DFT results

1. Zr5Sn3N(11-20) slab (space group P6_3/mcm, hexagonal): r2SCAN work function 4.45 eV
2. Cu3Au-type PaIr3: r²SCAN+rVV10 volume 16.6 Å³/atom [expt.: volume = 16.57 Å³/atom (diffraction)]
3. Mn3(SeO3)4 (space group P-1, triclinic): r²SCAN+U+rVV10 density 4.22 g/cm³, energy above competing phases 42 meV/atom
4. CdAs2(110) slab (space group I4_122, tetragonal): r²SCAN+D3 semilocal ionisation energy 4.43 eV, semilocal electron affinity 3.80 eV